Simulation summary

## Sr$_{3}$Fe$_{2}$O$_{5}$ (No. 71)
vdW-DF-C09 results
remark: doubtful: it includes the strain energy of another functional's geometry
formation energy from the elements: -2.41 eV per atom

## Bi$_{2}$Se$_{3}$ (No. 11), (100) plane strained biaxially by -1.5%
BLYP results
average volume per atom: 36.6 A^3/atom
measured: unstrained Bi2Se3 (R-3m): volume = 28.38 Å³/atom (diffraction)

## Rb$_{2}$CaI$_{3}$Cl (No. 71)
SevenNet-l3i5 (machine-learned potential) results
formation energy from the elements: -1.80 eV per atom

## CoInO$_{4}$ (No. 14)
HSE06 hybrid DFT results
maximum spin magnetic moment on a single atom: 0.749 μ_B

## InPO$_{4}$ (No. 82)
GGA-PBEsol results
average volume per atom: 17.4 A^3/atom
measured: InPO4 (Cmcm): volume = 11.75 Å³/atom (diffraction)

## Ti$_{3}$Cu$_{2}$Zn (No. 123)
HSE06 hybrid DFT results
remark: doubtful
average volume per atom: 15.0 A^3/atom

## Zn$_{3}$Se$_{2}$Te (No. 44)
Stillinger-Weber (force field) results
average volume per atom: 24.7 A^3/atom

## Au$_{3}$NbSe$_{2}$Te$_{2}$ (No. 35)
GGA-PBEsol results
remark: without LO-TO splitting
highest phonon wavenumber at q = 0 (without LO–TO splitting): 273 1/cm